TaSb (space group No. 198), using the ScSb cell parameters; HSE; density of states within about 0.2 eV of the Fermi level: 0.779 states/eV per atom
CsSe₃ (space group No. 2), under uniaxial strain of +0.8% in the [001] direction; r²SCAN; calculated band gap: 1.20 eV
RuAl₂ (space group No. 139), under uniaxial strain of +0.5% in the [001] direction; r²SCAN; volume: 13.7 Å³/atom
BaYLiS3 (space group P21/m); LDA; hole mass (harmonic mean over directions): 0.976 m_e
C₄H₉P₇ (space group No. 11); r2SCAN+D3(BJ); hole mass (harmonic mean over directions): 1.592 m_e
Si₅Ge₄Sn (space group No. 44), under uniaxial strain of +2.4% in the [001] direction; HSE; lattice constant a: 3.956 Å; lattice constant b: 3.961 Å; lattice constant c: 28.92 Å; density: 4.028 g/cm³; mean distance to the nearest neighbour: 2.430 Å; shortest distance from Si to its first shell of neighbours: 2.387 Å
C4H6O2 (space group Fdd2), at 4 GPa; HSE06+D3; calculated smallest direct gap: 6.316 eV
C₁₈H₁₆N₂O₄ (space group No. 2); r2SCAN+D3(BJ) (remark: doubtful); electron effective mass: 2.98 m_e
NaTi2Cl6 (space group P-31m); TASK; largest spin moment on one atom: 1.335 μB
CsCu₂P (space group No. 141); GGA-PBEsol (remark: doubtful); hole mass (harmonic mean over directions): 0.786 m_e
SnCl₂ (space group No. 186); rVV10; volume: 29.7 Å³/atom [expt.: SnCl2 (Pnma): volume = 26.49 Å³/atom (diffraction)]
V₂MoGe₂ (space group No. 127), (110) in-plane biaxial strain of +2%; HSE; volume: 14.5 Å³/atom
Ba₂CoB₂O₆ (space group No. 166), (0001) in-plane biaxial strain of +3.6%; GGA-PBEsol (remark: doubtful: the average over energy may be far from the value at the Fermi level itself, and can even change the other way); density of states within about 0.4 eV of the Fermi level: 0.324 states/eV per atom
Nb8Au (space group I4/mmm), +2% biaxial strain in the (001) plane; r²SCAN; calculated band gap: 0.00 eV
KAlSe₂ (space group No. 15), using the KFeSe₂ cell parameters; vdW-DF-C09; calculated smallest direct gap: 3.033 eV
Hf₂MoAs₆ (space group No. 21), using the Nb₂MoAs₆ cell parameters; r2SCAN+rVV10; density of states within about 0.2 eV of the Fermi level: 0.617 states/eV per atom
La₄CoBi₂ (space group No. 139); SevenNet-l3i5 (machine-learned potential); lowest optical phonon at the zone centre (negative if imaginary): 28.02 cm⁻¹
RhNiCu3Al5 (space group P4mm), +1% biaxial strain in the (100) plane; SevenNet-0 (machine-learned potential); energy relative to the unstrained cell: 0.553 meV/atom; mean in-plane stress, positive in tension: 0.625 GPa
CdPbCu₄O₆ (space group No. 25); SevenNet-0 (machine-learned potential) (remark: without LO-TO splitting); highest zone-center phonon: 532 cm-1
SrLaVO₄ (space group No. 63); HSE (remark: doubtful: it includes the strain energy of another functional's geometry); formation energy: -3.11 eV/atom
LaPt3Ge (space group P4mm); GGA-PBEsol; elastic constant C33: 242.0 GPa; elastic constant C44: 61.10 GPa; Poisson's ratio (Hill average): 0.319; longitudinal speed of sound in a polycrystal: 4.042 km/s; transverse speed of sound in a polycrystal: 2.084 km/s; elastic Debye temperature: 260.9 K
TiTaNbCo (space group No. 216); TM; volume: 15.2 Å³/atom
Zr₂GePTe₂ (space group No. 115), using the Zr₂GeAsTe₂ cell parameters; MS-PBEl; density of states within about 0.2 eV of the Fermi level: 0.307 states/eV per atom
TiMnCo₄ (space group No. 216), (001) in-plane biaxial strain of -1.5%; PBEsol+DMFT; largest lasting moment of a d shell in the paramagnet: 3.509 μB; largest instantaneous moment of a d shell: 3.673 μB